Compound, Symmetry, Case, Theory, Remark, Result, experiment
Rb3AuBr2, Immm, -, hybrid DFT (HSE06), -, Hill shear modulus 5.98 GPa; E_Hill 15.23 GPa; Poisson's ratio from the Hill-averaged bulk and shear moduli 0.273; polycrystalline longitudinal sound velocity 2.216 km/s; polycrystalline shear wave velocity 1.237 km/s; ΘD (elastic) 116.7 K, -
TaMo10 (100) surface, C2/m, 5.6 Å film, r2SCAN+SOC, -, electron work function 3.68 eV, -
alpha-Rb2Te, Pnma, "(110) surface, 9.4 Å film", DFT (r2SCAN), -, ionization potential (IP) 3.23 eV, Rb2Te (phase not stated): ionisation energy = 3.7 eV (photoemission threshold)
Li2InGaSe4, I-4, "Ga_Li (q = 0) center (site 1 of 2), 40-atom cell, from the pure elements", DFT (PBEsol), -, defect formation energy 2.84 eV, -
HfNb7Al2C6, P3m1, "Hg_Al center (next to 6 Al and 6 Nb), 25% Hg", OFR2, -, density of states within about 0.4 eV of the Fermi energy 0.281 states/eV per atom, -
BiSb3Se4Te2, Cm, "two-dimensional (2D) nanosheet, 1 layer", rev-vdW-DF2, -, formation energy per atom -0.16 eV per atom, -
CoNi2Ga3 (110) surface, P4/mmm, 8.0 Å film, DFT (PBEsol), -, electron work function 4.86 eV, -
Nb4SnAuC2, C2/m, -, hybrid DFT (HSE06), doubtful: the cell and its end members may not have kept one structure, ΔH_mix relative to Nb2AuC (P63/mmc) and Nb2SnC (P63/mmc) -64.42 meV/atom, -
TiV3O6, R3, -, OFR2, doubtful: it includes the strain energy of another functional's geometry, formation energy per atom -2.62 eV per atom, -
Mg5Au4Ge, P4/mmm, "V_Mg (q = 0) center (site 3 of 3), 40-atom cell, from the pure elements", DFT (r2SCAN), -, defect formation energy 1.24 eV, -
Hf3ZrO, Pm-3m, -, hybrid DFT (HSE06), -, B0 138 GPa, -
Ti8Al, I4/mmm, "Ta_Ti center (next to 2 Al and 10 Ti), 1 in 24", DFT (r2SCAN), -, substitution energy E_sub 0.14 eV, -
Ru6NiAl7, R-3, "Si_Al center (next to 1 Ni and 7 Ru), 1 in 14", optB88-vdW, doubtful: it includes the strain energy of another functional's geometry, substitution energy E_sub 0.03 eV, -
CsBrF2, P63/mmc, -, hybrid DFT (HSE06), -, formation energy per atom -1.84 eV per atom, -
Ir2CoNi, I4/mmm, "Fe_Ni center, 1 in 8", DFT (r2SCAN), -, "a-axis lattice constant 3.792 Å; unit-cell parameter c 7.117 Å; doped-site bond distance d_avg, averaged over the 12 nearest neighbours 2.645 Å; change in average atomic volume 0.288 %", -
SrPt3P, C2/m, -, r2SCAN+rVV10+SOC, -, density of states within about 0.4 eV of the Fermi energy 0.396 states/eV per atom, -
SrAgAl6, P4/mmm, "V_Ag (q = 0) center, 32-atom cell", DFT-LDA, -, density of states within about 0.4 eV of the Fermi energy 0.306 states/eV per atom, -
PtSbAs (001) surface, P213, 6.2 Å film, DFT (PBEsol), -, CBM depth below vacuum 4.54 eV, -
BaSrMgS2Br2, Cmcm, -, DFT (PBEsol), -, calculated band-gap energy 2.49 eV, -
ScTiCu4Al2, P4/mmm, "V_Sc (q = 0) center, 32-atom cell", DFT (PBEsol), -, density of states within about 0.4 eV of the Fermi energy 0.425 states/eV per atom, -
KZnP (11-20) surface, P-6m2, 12.1 Å film, hybrid DFT (HSE06), -, calculated band-gap energy 1.86 eV, -
L10 VIr, P4/mmm, -, r2SCAN+SOC, -, density of states within about 0.4 eV of the Fermi energy 1.048 states/eV per atom, -
orthorhombic gadolinium fluoride, -, -, TASK, -, net magnetization 1.75 μ_B/atom, "saturation moment per atom = 1.75 μB (powder, 2 K, VSM magnetometry)"
Ni3B, Cmcm, -, hybrid DFT (HSE06), -, density of states within about 0.2 eV of the Fermi energy 0.381 states/eV per atom, -
In2SbTe, P4/mmm, "(110) surface, 12.2 Å film", hybrid DFT (HSE06), -, density of states within about 0.2 eV of the Fermi energy 0.255 states/eV per atom, -
Ti2PtAl3, Cmmm, -, EAM (force field), doubtful: it relaxed to a cell whose proportions differ from the given one's by over 8%, minimum optical phonon frequency ω_min at the Γ point (imaginary modes negative) 81.85 cm⁻¹, -
Cs2KIrF6, Fm-3m, -, DFT (r2SCAN), -, V/N 18.8 A^3/atom, -
Cu2SnTe3, Cm, -, hybrid DFT (HSE06), -, density of states within about 0.4 eV of the Fermi energy 0.053 states/eV per atom, -
K5AuO2Te, P4/mmm, "V_Te (q = 0) center, 36-atom cell", r2SCANh, -, calculated maximum gap around the Fermi energy 1.565 eV; calculated energy of the lowest unoccupied state relative to the highest occupied state 0.328 eV, -
TaNbSn (100) surface, I4mm, 7.0 Å film, r2SCAN+SOC, -, specific surface energy 2.27 J/m2, -
Zr2ZnO, Cmcm, -, optPBE-vdW, -, V/N 15.7 A^3/atom, -
Ba3SrNb2O9, P-3m1, "Rb_Ba center (12-fold site), 1 in 9", hybrid DFT (HSE06), -, calculated maximum gap around the Fermi energy 3.841 eV; total magnetic moment per cell 1 Bohr magnetons; highest spin magnetic moment among all atomic sites 0.164 Bohr magnetons, -